Calculated properties

[PET-MAD-S 1.6 (machine-learned potential)] GeSi₉C₂ (space group #25), uniaxial strain ∥ [100]: +2.4%, transverse dimensions constant: lowest optical phonon at the zone centre (negative if imaginary) = 89.42 cm⁻¹
[DFT (PBEsol)] Heusler ScCu2In (space group Fm-3m): elastic constant C44 = 79.82 GPa, Poisson's ratio (Hill average) = 0.299, longitudinal speed of sound in a polycrystal = 4.879 km/s, transverse speed of sound in a polycrystal = 2.613 km/s, elastic Debye temperature = 346.4 K
[WC] PbAl₂Fe₃ (space group #164): energy of formation = 0.09 eV per atom
[SCAN+rVV10] OsO₄ (space group #121), at 8 gigapascals: volume = 12.0 Å³ per atom [expt.: OsO4 (C2) at ambient pressure: volume 16.43 Å³/atom (diffraction)]
[DD-PBE0] CdCu₂SiSe₄ (space group #31), uniaxial strain ∥ [100]: +2%, transverse dimensions constant: calculated band gap = 1.23 eV
[r2SCAN+D3(BJ)-ATM] CdGeO₃ (space group #148), constrained to the ZnGeO₃ lattice: lowest optical phonon at the zone centre (negative if imaginary) = 136.3 cm⁻¹, mean electronic relative permittivity = 3.950, long-wavelength refractive index (mean over directions) = 1.987, birefringence (extraordinary less ordinary index) = -0.040
[HISS] NbWRuC3 (space group Amm2): density of states within about 0.2 eV of the Fermi level = 0.166 states/eV per atom
[DFT (r2SCAN)] BeMgCsCl₅ (space group #1): volume = 28.7 Å³ per atom
[B1WC] SnAg₂BaS₄ (space group #23), uniaxial strain ∥ [010]: -1.2%: calculated band gap = 1.38 eV [expt.: unstrained SnAg2BaS4 (orthorhombic, I222): band gap 1.88 eV (single crystal)]
[DFT (r2SCAN)] SrMgCu2 (space group R-3m): resistivity at 300 K = 11.5 μΩ cm
[SevenNet-l3i5 (machine-learned potential)] ZrSnNa₂Se₃S (space group #6): transverse speed of sound in a polycrystal = 1.934 km/s, elastic Debye temperature = 219.2 K
[PBEsol+D3(BJ)] HfBaSb₂O₈ (space group #164): lowest optical phonon at the zone centre (negative if imaginary) = -70.99 cm⁻¹, mean electronic relative permittivity = 3.671, long-wavelength refractive index (mean over directions) = 1.916, birefringence (extraordinary less ordinary index) = -0.040
[SCAN+rVV10] AgAuAl2O4 (space group P-6m2), 1 + 1 superlattice: volume = 10.9 Å³ per atom
[hybrid DFT (HSE06)] SrMgAl4 (space group P6/mmm), +1% uniaxial strain along [11-20]: density of states within about 0.2 eV of the Fermi level = 0.395 states/eV per atom
[DFT (PBEsol)] PtTa (space group #51): bulk modulus = 271 GPa
[DFT (PBEsol)] SnCo₂MnSc₂ (space group #164): energy of formation = -0.26 eV per atom
[DFT (PBEsol)] TiNb2Ga (space group P4/mmm) (remark: doubtful): mean Fermi velocity = 2.882 10⁵ m/s
[r2SCAN+SOC] HfTi₃CN₃ (space group #123): calculated band gap = 0.00 eV
[hybrid DFT (HSE06)] Cu₃Ca₂Si (space group #166): lowest optical phonon at the zone centre (negative if imaginary) = 95.07 cm⁻¹
[PBEsol+DMFT] Ir₂NbHfCa (space group #119): calculated band gap = 0.00 eV
[DFT (PBEsol)] BaSO₃ (space group #11): calculated band gap = 4.28 eV
[DFT (LDA)] TaPdSi (space group P-62m): density of states within about 0.2 eV of the Fermi level = 0.800 states/eV per atom
[DFT (LDA)] Al5GaSn (space group P4/mmm): density of states within about 0.2 eV of the Fermi level = 0.403 states/eV per atom
[DFT (r2SCAN)] CoAl (space group P6/mmm): volume = 14.2 Å³ per atom